As2EuPt2 [P4/nmm, no. 129] by DFT (r2SCAN) → maximum sphere-projected spin moment 6.78 μ_B
CrRuZn [I4mm, no. 107] by DFT (r2SCAN) → maximum sphere-projected spin moment 2.61 μ_B
La4CrGa12 [Im-3m] by DFT (r2SCAN) → maximum sphere-projected spin moment 3.68 μ_B
CoTi(SO4)3 [Cc] by r2SCAN+U → maximum sphere-projected spin moment 2.65 μ_B, average spin splitting in the highest 1 eV of occupied states 0.012 eV, average spin splitting in the lowest 1 eV of unoccupied states 0.001 eV, total energy of the lowest non-AM ordering minus that of the lowest AM ordering 0.4 meV per magnetic atom
Cd2MgMnTe4 [Pmm2, no. 25] by r2SCAN+rVV10 → maximum sphere-projected spin moment 4.37 μ_B
Co2MgY2 [C2/c, no. 15] by DFT (r2SCAN) → maximum sphere-projected spin moment 1.39 μ_B, average spin splitting in the highest 1 eV of occupied states 0.083 eV, average spin splitting in the lowest 1 eV of unoccupied states 0.11 eV, maximal spin polarization P of the charge current 35 %, total energy of the lowest non-AM ordering minus that of the lowest AM ordering 15 meV per magnetic atom
MgZr2Cu3 [P-3m1] by DFT (r2SCAN) → maximum sphere-projected spin moment 0.42 μ_B
K2LaPaTe4 [P2/m, no. 10] by r2SCAN+rVV10 → maximum sphere-projected spin moment 1.51 μ_B
LaScYZn [P4mm, no. 99] by DFT (r2SCAN) → maximum sphere-projected spin moment 0.38 μ_B
GdMn12 [Imm2, no. 44] by DFT (r2SCAN) → maximum sphere-projected spin moment 7.13 μ_B
Cl4FeKLi [P21, no. 4] by r2SCAN+U+rVV10 → maximum sphere-projected spin moment 3.56 μ_B, average spin splitting in the highest 1 eV of occupied states 0.022 eV, average spin splitting in the lowest 1 eV of unoccupied states 0.012 eV, total energy of the lowest non-AM ordering minus that of the lowest AM ordering 0.2 meV per magnetic atom
Cl6In2LiTi [P-1, no. 2] by r2SCAN+U → maximum sphere-projected spin moment 0.83 μ_B
MgMnS4Sn [Imma, no. 74] by DFT (r2SCAN) → maximum sphere-projected spin moment 4.33 μ_B, total energy of the lowest non-AM ordering minus that of the lowest AM ordering -8.6 meV per magnetic atom
Ni2SeTe2V [P21/m, no. 11] by r2SCAN+rVV10 → maximum sphere-projected spin moment 1.21 μ_B
MoNa4O8Y3 [R-3m, no. 166] by r2SCAN+U → maximum sphere-projected spin moment 1.85 μ_B
NaO2V [C2/m, no. 12] by r2SCAN+U → maximum sphere-projected spin moment 1.52 μ_B [experiment: ordered moment 0.98 μB (powder, for V)]